With DSH, we obtain for ferroelectric orthorhombic ZrO2 (-0.5% biaxial strain in the (010) plane) a theoretical min. direct gap of 6.656 eV. Measurements on unstrained ZrO2 (monoclinic, P21/c) find a smallest direct gap of 5.3 eV (electron energy loss spectroscopy).
Calculations on Li2PtO3 (C2/m) with AM05 yield an average electronic part of the relative permittivity of 5.425 and a static refractive index n(0) averaged over directions of 2.329.
With r2SCAN+rVV10, we obtain for cubic Rb2PbZnF6 (#225) a theoretical min. direct gap of 5.247 eV.
Calculations on trigonal TaHfMoS6 (#156) (on the lattice of TaTiMoS6) with rVV10 yield a density of electronic states g(E) within roughly 0.2 eV on either side of the Fermi level of 0.360 states/eV per atom.